formula  space group  case  functional  remark  result  experimental value
TaAs2 (tantalum diarsenide)  #180  -  OFR2  -  mean atomic volume 17 Å³/atom  -
tetragonal indium monotelluride  #140  -  HISS  -  theoretical band gap Eg 0.5 eV  band gap = 0.22 eV (polycrystal, optical absorption)
Ag2MgSiO4  #121  -  SevenNet-0 (machine-learned potential)  -  lowest Γ-point phonon frequency excluding acoustic modes (imaginary reported as negative) 33.97 cm⁻¹  -
Ga3BP4  #115  -  PBEsol  -  harmonic mean of the directional hole effective masses 0.231 m0; Voigt–Reuss–Hill shear modulus 63.11 GPa; E_VRH 156.2 GPa; elastic stiffness c11 188.4 GPa; elastic stiffness c12 36.61 GPa  -
VPb2Br6 (vanadium lead bromide)  #12  -  HSE06  -  maximum atom-resolved spin moment 2.675 μ_B  -
Mg5S4Se  I4/mmm  -  r2SCAN  -  mean atomic volume 18 Å³/atom  -
rock-salt cadmium sulfide  -  -0.5% uniaxial strain along [111]  PBEsol+D3(BJ)  -  mean atomic volume 19 Å³/atom  unstrained CdS (F-43m): volume = 24.81 Å³/atom (diffraction)
Sr2TlInBr5Cl  #1  -  vdW-DF-cx  -  mean atomic volume 37 Å³/atom  -
In2SnGeTe4  #10  -  r2SCAN  -  bulk modulus B 46 GPa  -
AgAl4Si (silver aluminum silicide)  #123  -  HSE06  doubtful  mean density of states in a window of roughly ±0.2 eV centred on EF 0.321 states/eV per atom  -
KNaAsH  #156  -  PET-OMat-S (machine-learned potential)  without LO-TO splitting  maximum zone-center phonon frequency (no LO-TO splitting) 1919 cm⁻¹  -
Mg2HgCd3S3Te3  P31m  -  LDA  -  bulk modulus B 51 GPa  -
Ir-Cu compound IrCu  #166  -  LDA  -  lowest Γ-point phonon frequency excluding acoustic modes (imaginary reported as negative) 137.8 cm⁻¹  -
Hg2Be3S2Te3  #44  -  HISS  -  theoretical minimum direct energy gap 1.185 eV  -
Zr3Pt4As4  I-42m  on the lattice of Zr3Pt4Sb4  r2SCAN  -  theoretical minimum direct energy gap 0.388 eV  -
BaCdPH  #186  -  r2SCAN  -  ΔEf -0.8 eV atom⁻¹  -